First-principles data

According to DD-r2SCANH, Tl₂MnSnCl₆ (R3̄, no. 148) (remark: not the ground state) has a calculated width of the largest electronic gap close to EF of 3.837 eV, a calculated HOMO-LUMO energy gap ΔEHL of 3.837 eV and a largest local magnetic moment (spin contribution) of 4.574 Bohr magnetons.
In the lab, undoped LiBa2GaS4 (P21/m) shows a band gap of 3.54 eV (diffuse reflectance). At the DD-PBE0 level, substitutional oxygen on the sulfur site (site 1 of 3) in LiBa₂GaS₄ (P2₁/m, no. 11) (sublattice concentration 1/16) shows a calculated width of the largest electronic gap close to EF of 3.696 eV and a calculated HOMO-LUMO energy gap ΔEHL of 3.696 eV.
According to HSE, a neutral Na vacancy in RbNa2Cu3P2 (R-3m) (32-atom cell) has a calculated width of the largest electronic gap close to EF of 1.334 eV and a calculated HOMO-LUMO energy gap ΔEHL of 0.000 eV.
At the GGA-PBEsol level, substitutional niobium on the silicon site in thortveitite-type In₂Si₂O₇ (doped with 12.5% niobium) shows a calculated width of the largest electronic gap close to EF of 2.555 eV and a calculated HOMO-LUMO energy gap ΔEHL of 0.000 eV.
According to r²SCAN, a neutral oxygen vacancy in BaOsCoO₆ (P312, no. 149) (27-atom host supercell) (remark: doubtful) has a calculated width of the largest electronic gap close to EF of 0.416 eV and a calculated HOMO-LUMO energy gap ΔEHL of 0.416 eV.
According to HSE, CsFeGaF6 (P312) (remark: doubtful) has a calculated width of the largest electronic gap close to EF of 3.624 eV.
At the mTASK level, In substituting for Zn in BeZnSi2P4 (I-4) (1 in 5) shows a calculated width of the largest electronic gap close to EF of 2.189 eV and a calculated HOMO-LUMO energy gap ΔEHL of 0.000 eV.
According to revTPSS, substitutional antimony on the mercury site (next to 2 Se and 2 Te) in Hg₃ZnSeTe₃ (Pmm2, no. 25) (sublattice concentration 1/12) has a calculated width of the largest electronic gap close to EF of 0.452 eV and a calculated HOMO-LUMO energy gap ΔEHL of 0.000 eV.
At the DD-r2SCANH+SOC level, substitutional tungsten on the molybdenum site in Sr₂MoO₅ (C2/m, no. 12) (sublattice concentration 1/4) shows a calculated width of the largest electronic gap close to EF of 5.419 eV and a calculated HOMO-LUMO energy gap ΔEHL of 5.419 eV.
In the lab, undoped ZnTiO3 (R-3) shows a band gap of 3.1 eV. At the r2SCANh level, a neutral oxygen vacancy (4-fold site) in ZnTiO₃ (P1̄, no. 2) (30-atom host supercell) shows a calculated width of the largest electronic gap close to EF of 2.728 eV and a calculated HOMO-LUMO energy gap ΔEHL of 2.728 eV.
According to HSE, Pb substituting for In in Cs2KInCl6 (Fm-3m) (1 in 4) has a calculated width of the largest electronic gap close to EF of 2.538 eV, a calculated HOMO-LUMO energy gap ΔEHL of 0.714 eV, a net spin magnetic moment per cell of 1 Bohr magnetons and a largest local magnetic moment (spin contribution) of 0.278 Bohr magnetons.
When undoped GaAs (F-43m) is measured, the band gap is 1.42 eV (300 K, bulk). At the HSE level, Ti substituting for Ga in zinc-blende GaAs (F-43m) (1 in 16) (remark: doubtful) shows a calculated width of the largest electronic gap close to EF of 0.732 eV.